Task: estimate the r2SCAN+D4 result for antifluorite Rb2O in Fm-3m.
Answer: volume 25.4 Å³ per atom
Measurements on it find a volume of 25.52 Å³/atom (diffraction).

Q: What does r2SCAN+D4 give for anti-NiAs-type chromium monohydride?
A: The energy of formation is 0.02 eV per atom.
Experimentally, CrH (P63/mmc) has a formation enthalpy of -6 kJ/mol (298 to 423 K).

Task: estimate the r2SCAN, corrected for spin-orbit coupling result for trigonal CaI₂ (calcium iodide) in P3̄m1.
Answer: calculated band gap 3.86 eV
Experiment gives it a band gap of 6.0 eV.

Q: What does B3LYP give for Li2ZrF6 in P-31m (remark: the highest of several in any direction)?
A: The LO phonon at Γ is 618 cm⁻¹.

Task: estimate the revPBE+D3 result for tetragonal CeCoIn₅ in P4/mmm.
Answer: volume 22.1 Å³ per atom
As measured, CeCoIn5 (P4/mmm) has a volume of 22.80 Å³/atom (diffraction).

Q: What does HSE06+D3 give for tetragonal K₂ZnSn₂Se₆ in P4/ncc?
A: The lattice constant a is 7.992 Å and the lattice constant c is 19.387 Å.
Measurements on K2ZnSn2Se6 (P4/ncc) find a = 8.151, c = 19.57 Å (293 K, diffraction).

Task: estimate the r2SCANh result for c-boron phosphide.
Answer: elastic constant C33 368 GPa, elastic constant C44 201 GPa and elastic constant C66 201 GPa
Experimentally, BP (F-43m) has a C44 of 160 GPa (293 K).

Task: estimate the HSE06+D3 result for spinel zinc thiochromite (remark: D3 may have made this false).
Answer: energy of formation -1.19 eV per atom